DFT results

With DFT (r2SCAN), we obtain for Ba2Ru2O7 (No. 227) a density of electronic states g(E) within roughly 0.4 eV on either side of the Fermi level of 0.850 states/eV per atom. With hybrid DFT (HSE06), we obtain for YZrNO2 (I212121) a me* of 0.55 m_0. With DFT (LDA), we obtain for C8H18N2Te4 (No. 12) (at a pressure of 0.5 GPa) an orientationally averaged effective hole mass (harmonic average) of 2.401 m_0. Calculations on Co2AgAl3 (No. 156) with DFT (LDA) yield a density of electronic states g(E) within roughly 0.2 eV on either side of the Fermi level of 0.694 states/eV per atom, a spin polarization ratio near the Fermi energy of -44.16 %, a maximum site-projected spin moment of 1.729 μB, a magnetocrystalline anisotropy per atom (positive favours an easy axis over an easy plane) of 0.053 meV/atom, a Ku of 0.603 MJ/m³ and an orbital moment of the most magnetic element of 0.107 μB. Calculations on GaInAl2N4 (No. 12) (uniaxially strained by +0.75% along [001]) with hybrid DFT (HSE06) yield a calculated energy band gap of 3.40 eV. Calculations on Ta4Ga3Al (Pmm2) with DFT (r2SCAN) yield a B0 of 180 GPa. Calculations on Hg3ZnSTe3 (No. 160) ([11-20], [0001] shear strain component = +3.6%) with hybrid DFT (HSE06) yield a calculated lowest direct band-gap energy E_dir of 0.517 eV, an energy difference ΔE with respect to the unstrained lattice of 1.600 meV/atom and a shear component of the stress tensor of 0.460 GPa. With PET-MAD-S 1.6 (machine-learned potential), we obtain for Mo (Im-3m) (+2.4% uniaxial strain along [001]) an energy difference ΔE with respect to the unstrained lattice of 6.869 meV/atom and a uniaxial stress (tension positive) of 5.865 GPa. With DFT (LDA), we obtain for MnFeNi4Ga2 (No. 123) a lowest zone-centre optic mode frequency (negative when imaginary) of 149.7 1/cm. With r2SCAN+D3(BJ), we obtain for CO2-I (at a pressure of 0.5 GPa) (remark: doubtful) an orientationally averaged effective hole mass (harmonic average) of 4.015 m_0. With hybrid DFT (HSE06), we obtain for PbGe2SeTe2 (No. 139) a calculated lowest direct band-gap energy E_dir of 0.842 eV. Calculations on Y5As4Te (No. 71) with PET-OMat-S (machine-learned potential) yield a B0 of 71 GPa. Calculations on NiPbF6 (No. 148) with DFT (r2SCAN) yield an a of 5.081 Å, a ρ_calc of 5.950 g/cm^3 and a mean distance to the closest neighbouring atom of 1.992 Å. When it is measured, a = 5.21, c = 14 Å. With rev-vdW-DF2, we obtain for MoTlOCl4 (C2) a formation energy from the elements of -1.33 eV atom⁻¹. Calculations on Ag2AlGaO4 (No. 10) with DFT (PBEsol) yield a GH of 56.38 GPa, an E_VRH of 151.7 GPa, a νH of 0.345, a vL (polycrystal) of 5.908 km s⁻¹ and a transverse wave speed cT in a polycrystalline solid of 2.872 km s⁻¹. With rev-vdW-DF2, we obtain for Bi3InSe6 (No. 166) (ordered, space group R-3m, 0% unlike pairs) (remark: doubtful: the cell's symmetry or starting geometry may have kept it from a lower structure) a density of electronic states g(E) within roughly 0.4 eV on either side of the Fermi level of 0.127 states/eV per atom and a configurational energy (R3m ordering taken as zero) of 4.366 meV/atom.